First-principles data

Sn3Au (space group Pm-3m), lattice fixed to that of AuCu3 by PBE → mean density of states in a window of roughly ±0.2 eV centred on E_F 0.304 states/eV per atom, average v_F 12.44 10⁵ m/s
lithium zirconium nitride (space group P-3m1), +2% uniaxial strain parallel to [11-20] by PET-OMat-S (machine-learned potential) → volume 10.4 A^3/atom
Mg8SnSi3 (space group Pm-3m) by PBE → Voigt–Reuss–Hill shear modulus 37.91 GPa, modulus of elasticity (Hill average) 91.07 GPa, maximum zone-centre vibrational frequency of the computational cell 323.1 1/cm, energy of mixing ΔE_mix (reference states: Mg2Si and Mg2Sn, both in space group Fm-3m) 15.96 meV/atom, Hill-averaged Poisson ratio 0.201, longitudinal sound velocity v_l (polycrystalline) 6.446 km s⁻¹
beryllium telluride (space group F-43m) by PBE0 → calculated VBM–CBM gap 3.36 eV; vs experiment: band gap 2.8 eV (zinc blende, 300 K, indirect, optical reflection)
Nb2AlC (space group P63/mmc), on the lattice of Nb2SC by PBEsol → phonon-limited basal-plane resistivity at 300 K 16.19 micro-ohm cm, c-axis electron-phonon resistivity at 300 K 17.77 micro-ohm cm, electron-phonon coupling parameter 0.284, mean free path l_e of conduction electrons at 300 K 9.328 nm; vs experiment: unstrained Nb2AlC (211 MAX phase, P63/mmc): resistivity 39 μΩ cm (300 K); unstrained Nb2AlC (P63/mmc): resistivity 29 μΩ cm (300 K)
cubic barium fluoride, +2.4% uniaxial strain parallel to [001] by GW (G0W0 from LDA) → calculated VBM–CBM gap 9.94 eV; vs experiment: unstrained BaF2 (Fm-3m): band gap 10.6 eV (probably a direct gap, at 298 K, by two-photon absorption)
tungsten (space group Im-3m), (111) in-plane biaxial strain of -1% by r2SCAN → ρ(300 K) 4.8 micro-ohm cm; vs experiment: unstrained W (bcc, Im-3m): resistivity 5.3 μΩ cm (273 K)
SnH2 (space group I4/mmm) by LDA → mean density of states in a window of roughly ±0.2 eV centred on E_F 0.222 states/eV per atom, average v_F 11.06 10⁵ m/s
ZrSi2N3 (space group P-3m1) by PBE → mean density of states in a window of roughly ±0.2 eV centred on E_F 0.252 states/eV per atom
PbCa (space group P4/mmm) by PBEsol (remark: doubtful: the cell and its end members may not have kept one structure) → mixing energy relative to Ca and Pb in the Fm-3m structure -570.9 meV/atom
xenotime yttrium phosphate by PBE (remark: doubtful: it includes the strain energy of another functional's geometry) → formation energy from the elements -2.95 eV atom⁻¹
CuRh (space group P3m1) by r2SCAN → formation energy from the elements 0.06 eV atom⁻¹
MoWC (space group I-4m2) by PBEsol → volume 12.1 A^3/atom
LiNa7Se4 (space group P-43m) by PET-OMat-S (machine-learned potential) → volume 25.8 A^3/atom
Al2GaScN4 (space group P-42m) by PBE → hole effective mass (harmonic mean over directions) 2.710 mₑ
scheelite-type barium tungstate (space group I41/a) by PBEsol → mass density 6.481 g cm⁻³, mean distance to the closest neighbouring atom 1.948 Å, lattice parameter a 5.614 Å, c 12.53 Å, average distance from Ba to its 8 nearest neighbors 2.732 Å; vs experiment: density 6.4 g/cm³ (tetragonal), a = 5.65, c = 12.725 Å (tetragonal)
W2Zr (space group Fd-3m), (110) in-plane biaxial strain of -0.5% by PBEsol → volume 18.0 A^3/atom; vs experiment: unstrained W2Zr (Fd-3m): volume 18.36 Å³/atom (diffraction)
zinc blende ZnTe, (001) in-plane biaxial strain of -0.8% by PBE+D3(BJ) → volume 28.4 A^3/atom; vs experiment: unstrained ZnTe (F-43m): volume 28.22 Å³/atom (diffraction)
Al3BAs4 (space group P-43m) by revTPSS → volume 20.5 A^3/atom
HfZr3N4 (space group P4/mmm) by r2SCAN → volume 11.9 A^3/atom
InTa3C (space group Pm-3m) by LDA → lowest zone-centre optic mode frequency (negative when imaginary) 119.0 1/cm
B11 AgZr (space group P4/nmm), at 12 gigapascals by PBEsol → mean density of states in a window of roughly ±0.2 eV centred on E_F 0.519 states/eV per atom, average v_F 5.339 10⁵ m/s, directionally averaged bare plasma frequency 4.939 eV, basal-plane Drude plasma energy ħω_p 5.052 eV, unscreened plasma frequency along c 4.705 eV, bulk resistivity × MFP, directional mean 11.80 10⁻¹⁶ Ω m²
Pt2Al3 (space group P-3m1) by EAM (force field) → volume 16.4 A^3/atom
ZrSi2 (space group Cmcm) by r2SCAN → mean density of states in a window of roughly ±0.2 eV centred on E_F 0.205 states/eV per atom